Computed values

Formula; Symmetry; System; Functional; Remark; Result; experiment
TaW3S4Te4; Pm, No. 6; -; rev-vdW-DF2; -; heat of formation -0.5 eV per atom; -
NaBiSTe; R3m, No. 160; -; optPBE-vdW; -; heat of formation -0.7 eV per atom; -
SnGeSeTe; R-3m; R-3m order with 38% unlike pairs; revTPSS; -; density of states within about 0.4 eV of the Fermi energy 0.082 states/eV per atom; -
magnesium zinc oxide (Mg4Zn3O7); R3m, No. 160; -; MACE-MPA-0+D3(BJ) (machine-learned potential); -; bulk modulus B 170 GPa; -
V-Ir compound VIr7; P-6m2, No. 187; -; optB86b-vdW; doubtful: it includes the strain energy of another functional's geometry; heat of formation -0.2 eV per atom; -
FeRhNi2; P4/mmm; -; PBEsol; -; bulk modulus B 228 GPa; -
In2Ga2N3As; P3m1, No. 156; uniaxial strain ε = -1.6% along [0001]; PET-OMAD-S (machine-learned potential); -; "strain energy per atom 2.001 meV per atom; axial stress under uniaxial loading (tensile positive) -2.530 GPa"; -
Cs4AuH3; Pmmm; -; HSE06; -; atomic volume 38 Å³/atom; -
lithium aluminum oxide (LiAlO2); I-42d, No. 122; -; MACE-MPA-0 (machine-learned potential); -; heat of formation -2.8 eV per atom; LiAlO2 (P41212): formation enthalpy = -1190 kJ/mol, or -3.08 eV/atom (298 K, Kubaschewski's thermochemical tables)
Ag2CdSiSe3Te; Cm, No. 8; at 0.5 GPa; HSE06; -; calculated smallest direct gap 1.290 eV; -
LiC2S2; C2/m; -; MACE-MPA-0 (machine-learned potential); doubtful: it relaxed to a cell whose proportions differ from the given one's by over 8%; atomic volume 20 Å³/atom; -
inverse Heusler Fe2CoGe; -; -; MACE-MPA-0 (machine-learned potential); without LO-TO splitting; highest Γ-point phonon frequency 239 1/cm; -
Ta2Sn3S6Se4; P3m1, No. 156; at 1.5 GPa; PBEsol; -; density of states within about 0.4 eV of the Fermi energy 0.270 states/eV per atom; -
yttrium lutetium copper carbide (YLu3Cu4C4); Amm2, No. 38; -; HSE06; doubtful: it includes the strain energy of another functional's geometry; ΔE relative to the I-42m configuration 0.261 meV per atom; -
lanthanum copper antimonide (La3Cu3Sb4); I-43d, No. 220; at 4 GPa; PBEsol; -; median photon energy of the optical transitions 2.134 eV; -
In2Ga4AsPSb4; Cm, No. 8; -; PBEsol; -; heat of formation -0.1 eV per atom; -
NaCl-type HgS; -; -; r2SCAN; -; atomic volume 21 Å³/atom; HgS (F-43m): volume = 25.05 Å³/atom (diffraction)
In4Se3S2; C2/m; -; HSE06; doubtful: it includes the strain energy of another functional's geometry; heat of formation -0.5 eV per atom; -
C5Cl3MnO5Sn; P2_1/c, No. 14; (001) biaxial strain, ε = -2%; r2SCAN; -; CBM effective mass 1.87 m_0; -
Mo-Au compound MoAu5; Cmmm, No. 65; -; r2SCAN; "not the ground state; doubtful"; "average nearest-neighbor distance 2.847 Å; lattice constant b 12.15 Å; c-axis lattice parameter 4.057 Å"; -
Si2H7NS; Cc, No. 9; (001) biaxial strain, ε = -0.75%; rVV10; doubtful: the cells may differ in a second way, such as a distortion that only some of them made, so their differences needn't come from the stated change; CBM effective mass 0.61 m_0; -
Cu2CdHfSe2Te2; Fmm2, No. 42; -; PBEsol; -; CBM effective mass 0.59 m_0; -
Sr-In-La compound Sr4In5La; P4/mmm, No. 123; -; HSE06; -; density of states within about 0.2 eV of the Fermi energy 0.462 states/eV per atom; -
HfTaGaC; P-3m1; -; LAK; -; density of states within about 0.2 eV of the Fermi energy 0.275 states/eV per atom; -
molybdenum rhenium telluride (MoReTe4); P-6m2, No. 187; at 6 GPa; r²SCAN+rVV10; -; volume strain εV -11.40 %; -
Nb-V-Ru-Zn compound NbVRu4Zn2; P4/mmm, No. 123; -; PET-OMAD-S (machine-learned potential); -; atomic volume 14 Å³/atom; -
Co-Rh-Ni compound Co4RhNi; P-6m2, No. 187; -; r²SCAN+rVV10; -; bulk modulus B 239 GPa; -
La-Ni-Ru-In compound LaNiRuIn2; P4/nmm, No. 129; -; vdW-DF; -; density of states within about 0.2 eV of the Fermi energy 0.532 states/eV per atom; -
ordered GeSe0.25Te0.75; Pm, No. 6; +1.6% axial strain along [100] at fixed cross-section; HSE12s; -; calculated band gap 0.5 eV; -
L12 FePd3; -; -; r2SCAN; -; "density of states within about 0.2 eV of the Fermi energy 0.545 states/eV per atom; average band velocity magnitude at EF 3.745 10⁵ m/s; spin polarization near the Fermi level -49.16 %; maximum local spin moment 3.579 μ_B"; ordered moment = 3 μB (for Fe, neutron diffraction)
Pt4HgCu5; P4/mmm; -; vdW-DF-C09; doubtful: it includes the strain energy of another functional's geometry; heat of formation -0.1 eV per atom; -
manganese cobalt silicide (Mn2CoSi); I4/mmm, No. 139; -; LDA; -; "elastic tensor component C13 207.1 GPa; elastic tensor component C33 358.6 GPa; elastic tensor component C44 164.4 GPa; maximum local spin moment 2.382 μ_B; magneto-crystalline anisotropy energy per atom (positive values indicate an easy axis) -0.041 meV per atom; magnetocrystalline anisotropy constant K (K > 0 for an easy axis) -0.626 MJ/m³"; -